- ThSrBr₆ (R3̄): SG4 (remark: doubtful) hole mass (harmonic mean over directions) 3.273 m_e
- ordered In₀.₅Ga₀.₅N (R3̄m), +1.6% biaxial strain in the (10-10) plane: r2SCANh calculated smallest direct gap 1.688 eV; vs measured: In0.5Ga0.5N (alloy, wurtzite, P63mc): band gap 1.75 eV (film, 295 K, optical absorption)
- ordered Sc₀.₇₅In₀.₂₅N (P4/mmm), +1.5% uniaxial strain along [001], other dimensions held: HSEsol calculated smallest direct gap 1.319 eV
- Ba₄TeO₃ (Pm3̄m): GGA-PBEsol hole mass (harmonic mean over directions) 0.442 m_e, shear modulus (Hill average) 28.76 GPa, Young's modulus (Hill average) 72.27 GPa, highest zone-centre vibration of the computed cell 222.1 cm⁻¹, Poisson's ratio (Hill average) 0.256, longitudinal speed of sound in a polycrystal 4.026 km/s
- B₃P₂Sb (P4̄m2): HSE calculated smallest direct gap 0.795 eV
- SnAlPd (F4̄3m): HSE03 bulk modulus 105 GPa
- zinc tantalate (C2/m): MACE-MPA-0 (machine-learned potential) lowest optical phonon at the zone centre (negative if imaginary) -117.3 cm⁻¹
- YScB4 (Pmmm), 1 + 1 superlattice: r²SCAN density of states within about 0.4 eV of the Fermi level 0.292 states/eV per atom, Drude plasma energy (mean over directions) 4.857 eV, resistivity times mean free path, ρλ (mean over directions) 12.57 10⁻¹⁶ Ω m²
- tetragonal barium peroxide, -0.75% uniaxial strain along [001]: r²SCAN (remark: doubtful: two programs disagree under PBEsol) lattice constant c 6.807 Å, mean distance to the nearest neighbour 1.873 Å, shortest distance from Ba to its first shell of neighbours 2.664 Å; vs measured: unstrained BaO2 (CaC2 type, I4/mmm): c = 6.841 Å
- ZrSc₄C₄ (I4/m): GGA-PBEsol elastic constant C33 295.8 GPa, elastic constant C44 71.84 GPa, Poisson's ratio (Hill average) 0.252, longitudinal speed of sound in a polycrystal 7.569 km/s, transverse speed of sound in a polycrystal 4.359 km/s, elastic Debye temperature 597.9 K
- ordered GeSe₀.₅Te₀.₅ (R3m), +2% biaxial strain in the (0001) plane: rev-vdW-DF2 energy relative to the unstrained cell 5.206 meV/atom, mean in-plane stress, positive in tension 1.542 GPa
- rubidium hexafluorotantalate (Fm3̄m), +1% uniaxial strain along [111]: r2SCANh calculated band gap 8.29 eV